## In2SiTe6 (space group C2/c), electrons
r²SCAN + SOC results
remark: The undoped crystal's own electrons and holes change the coefficient by 10 μV/K or more up to 10¹⁹ per cm³ at 900 K, and the second set's often at heavier doping and lower temperature too. Those values hang on the gap, and on giving electrons and holes the same relaxation time. r2SCAN usually makes a gap too narrow. HSE06 gives these bands a gap of 1.22 eV
Seebeck coefficient at 300 K and a carrier concentration of 1e+18 cm⁻³: -557 uV/K
Seebeck coefficient at 300 K and a carrier concentration of 1e+19 cm⁻³: -359 uV/K
Seebeck coefficient at 300 K and a carrier concentration of 1e+20 cm⁻³: -172 uV/K
Seebeck coefficient at 300 K and a carrier concentration of 1e+21 cm⁻³: -28 uV/K

## As2BaO8V (space group P21/c, No. 14), calculated at 600 K
r²SCAN+U results
heat-carrier mean free path (median): 4.1 nm
median speed of heat-carrying phonons: 2.0 km/s
median lifetime of heat-carrying phonons: 2.2 ps

## AlB2Fe2 (space group Cmmm, No. 65)
r²SCAN results
Fe magnetic moment: 1.56 Bohr magnetons
measured: ordered moment 1.3 μB (for Fe, 8 K, neutron powder diffraction)

## Cu2B2SeS3 (space group C2)
r²SCAN results
electronic dielectric constant: 8.08
ionic dielectric constant: 1.25
refractive index n: 2.84
optical birefringence: 0.085
reflectance in the transparent region below the gap: 0.230
electronic part of the polarisability (α_el): 19.7 Å³ per formula unit

## Dy(SeO3)Cl (space group Pnma), at 600 K
r²SCAN results
heat-carrier mean free path (median): 8.8 nm
median speed of heat-carrying phonons: 2.2 km/s
median lifetime of heat-carrying phonons: 2.8 ps

## BaMo2O14P4 (space group C2/c, No. 15)
r²SCAN+U results
averaged Ba self-IFC: 71 N/m
averaged Mo self-IFC: 385 N/m
averaged P self-IFC: 1022 N/m
averaged O self-IFC: 368 N/m

## chalcopyrite GaAs0.5P0.5
r²SCAN results
Frohlich mass (hole): 0.45 m0
electron effective mass in the Fröhlich model: 0.093 m0

## CsSmTe3Zn (space group Cmcm, No. 63)
r²SCAN+rVV10 results
remark: without LO-TO splitting
top zone-centre optical mode: 186 cm^-1

## HfN2OZr (space group I4mm, No. 107)
r²SCAN results
electronic dielectric constant: 5.12
ionic dielectric constant: 8.00
refractive index n: 2.26
optical birefringence: 0.378
reflectance in the transparent region below the gap: 0.150
electronic part of the polarisability (α_el): 12.1 Å³ per formula unit

## CaCuSTe2Y (space group Cmcm, No. 63)
HSE results
electronic dielectric constant: 7.92
refractive index n: 2.81
optical birefringence: 0.075
reflectance in the transparent region below the gap: 0.226
electronic part of the polarisability (α_el): 25.2 Å³ per formula unit

## La2Ti3O9 (space group C2/m), holes
r²SCAN + SOC results
Seebeck coefficient at 600 K and a carrier concentration of 1e+18 cm⁻³: 784 uV/K
Seebeck coefficient at 600 K and a carrier concentration of 1e+19 cm⁻³: 586 uV/K
Seebeck coefficient at 600 K and a carrier concentration of 1e+20 cm⁻³: 388 uV/K
Seebeck coefficient at 600 K and a carrier concentration of 1e+21 cm⁻³: 191 uV/K

## Ba4LiO12Sb3 (space group Im-3m, No. 229)
r²SCAN results
frequency ω of the strongest infrared-active mode: 251 cm^-1
integrated IR intensity (strongest peak): 7883 km/mol
IR intensity summed over all modes: 15598 km/mol
highest polar longitudinal optical phonon frequency: 735 cm^-1